Benchmark for NaYS2 (R-3m)

Volume: calculated: LAK 22.88 Å³/atom; MACE-MPA-0+D3(BJ) (machine-learned potential) 21.99 Å³/atom; PET-OMAD-S (machine-learned potential) 22.09 Å³/atom; PET-MAD-S 1.6 (machine-learned potential) 22.71 Å³/atom; WC 22.29 Å³/atom; PBEsol 22.08 Å³/atom; HSE06 22.64 Å³/atom; r²SCAN 22.65 Å³/atom; HSEsol 22.09 Å³/atom; r2SCANh 22.61 Å³/atom; SCAN 22.39 Å³/atom; r2SCAN+rVV10 22.32 Å³/atom; LDA 21.21 Å³/atom; PBE 22.92 Å³/atom | experiment: 22.49 Å³/atom (302 K, diffraction)
Highest zone-center phonon (calculated without LO-TO splitting): calculated: r²SCAN 278 cm⁻¹; PET-OMAD-S (machine-learned potential) 272.6 cm⁻¹; PBE 268.1 cm⁻¹; r2SCAN+rVV10 281 cm⁻¹; PBEsol 272 cm⁻¹; LDA 277.8 cm⁻¹ | experiment: 279 cm⁻¹ (powder, Raman)
Lattice constant c: calculated: PBEsol 19.76 Å; r²SCAN 19.82 Å; PBE 20.03 Å | experiment: 19.867 Å (X-ray diffraction); 19.89 Å (α-NaFeO2 type, X-ray diffraction)
Lattice constant a: calculated: r²SCAN 3.972 Å; PBEsol 3.935 Å; PBE 3.982 Å | experiment: 3.96 Å (X-ray diffraction); 3.968 Å (powder, diffraction); 3.96 Å (302 K, diffraction)